Task: estimate the r2SCAN+rVV10 result for ordered Hf0.5Ti0.5Sn [P4/mmm].
Answer: density of states N(E) averaged over approximately EF ± 0.2 eV 0.499 states/eV per atom and average vF 4.801 10⁵ m/s

Q: What does r2SCAN+D3(BJ) give for BiGa2SbSe4Te2 [Cm]?
A: The lowest zone-center optical phonon frequency (negative if imaginary) is 23.64 cm-1.

Task: estimate the MACE-MPA-0+D3(BJ) (machine-learned potential) result for Ca3S4Sb2Te2 [R-3m] (-0.75% biaxial strain in the (0001) plane).
Answer: lowest zone-center optical phonon frequency (negative if imaginary) 30.93 cm-1

Task: estimate the HSE06 result for AsBr2Cl4NaRb2 [I4/mmm] (remark: without LO-TO splitting).
Answer: ω_max(Γ) 269 cm-1

Task: estimate the PBEsol result for AgGa2PTe2 [I-4m2].
Answer: C44 24.86 GPa, polycrystalline Poisson's ratio ν (Hill average) 0.336, longitudinal sound speed in the polycrystalline material 3.917 km s⁻¹, polycrystalline transverse sound velocity 1.947 km s⁻¹ and θD^el 218.8 K

Task: estimate the PBEsol result for InSSe [P21/c].
Answer: mean atomic volume 26 A^3/atom

Task: estimate the MACE-MPA-0 (machine-learned potential) result for ordered Hf1.5Zr0.5VN3 [P-6m2].
Answer: C44 104.2 GPa, polycrystalline Poisson's ratio ν (Hill average) 0.267, longitudinal sound speed in the polycrystalline material 6.237 km s⁻¹, polycrystalline transverse sound velocity 3.515 km s⁻¹ and θD^el 527.1 K

Q: What does PET-OMat-S (machine-learned potential) give for AlIn2PSb2 [Cm]?
A: The incompressibility is 48 GPa.

Task: estimate the r2SCAN result for Ti2CSi [Pmc21].
Answer: a-axis lattice constant 3.179 Å, length of lattice vector b 4.707 Å, unit-cell parameter c 6.317 Å, density 4.773 g/cm3 and mean nearest-neighbor separation 2.199 Å

Q: What does PET-OMAD-S+D3(BJ) (machine-learned potential) give for ordered Cd0.25Zn0.75S0.5Te0.5 [R3m]?
A: The formation energy per atom is -0.5 eV/atom.

Task: estimate the PET-OMat-S (machine-learned potential) result for CGaMo2 MAX phase (-1% uniaxial strain along [1-100]) (remark: without LO-TO splitting).
Answer: ω_max(Γ) 593 cm-1

Task: estimate the r2SCAN result for Co2HfSc3 [Fmm2].
Answer: lowest zone-center optical phonon frequency (negative if imaginary) 102.7 cm-1

Task: estimate the PBEsol result for TiSiO4 [I-4] (+2% biaxial strain in the (001) plane, other dimensions held).
Answer: mean nearest-neighbor separation 1.676 Å, min. O–1NN distance 1.647 Å and longest O bond length in the first coordination shell 1.823 Å

Q: What does HISS give for ordered Sn0.25Si0.75 [Cm]?
A: The mean atomic volume is 23 A^3/atom.

Q: What does PET-MAD-S 1.6 (machine-learned potential) give for MoPdW2 [P4/mmm] (remark: without LO-TO splitting)?
A: The ω_max(Γ) is 237 cm-1.

Q: What does LDA give for ordered Sn0.3Si0.7 [I-4m2]?
A: The mean atomic volume is 23 A^3/atom.

Task: estimate the GFN1-xTB (tight binding) result for AlBiIn4P4 [Imm2] (remark: without LO-TO splitting).
Answer: ω_max(Γ) 343 cm-1

Q: What does optPBE-vdW give for CoZn [Pm-3m] (remark: doubtful)?
A: The magnetic moment is 0.3 μ_B/atom.

Q: What does r2SCAN+SOC give for As2Na2Th [P-3m1] (+2.4% biaxial strain in the (11-20) plane)?
A: The E(ε) − E(0) is 8.209 meV/atom and the mean biaxial stress (tension positive) is 1.990 GPa.

Task: estimate the r2SCAN result for Ga5InP3Sb3 [P3m1] (-1% biaxial strain in the (11-20) plane).
Answer: out-of-plane strain ε⊥ for the (11-20) orientation 0.610 %

Task: estimate the r2SCAN+D3(BJ) result for BrH3S [R3m] (+1.5% uniaxial strain along [1-100]) (remark: doubtful: it relaxed to a cell whose proportions differ from the given one's by over 8%; without LO-TO splitting).
Answer: ω_max(Γ) 2160 cm-1

Experimentally, Pb0.5Sn0.5Te (alloy, cubic rocksalt, Fm-3m) has a highest zone-centre phonon of 41.13 cm⁻¹ (300 K, inelastic neutron scattering).
Task: estimate the r2SCAN result for PbSnTe2 [R3m] (remark: without LO-TO splitting).
Answer: ω_max(Γ) 139 cm-1

Q: What does r2SCAN give for ordered PbS0.25Se0.5Te0.25 [R3m] (at 3 GPa)?
A: The mean atomic volume is 28 A^3/atom.

Q: What does MACE-MPA-0 (machine-learned potential) give for AlRu6Ta2Zn3 [I4mm]?
A: The Γ-point frequency of the computational cell's topmost phonon branch is 285.9 cm-1 and the mixing energy relative to TaRu3Al2 and TaRu3Zn2 in the P4/mmm structure is -0.805 meV/atom.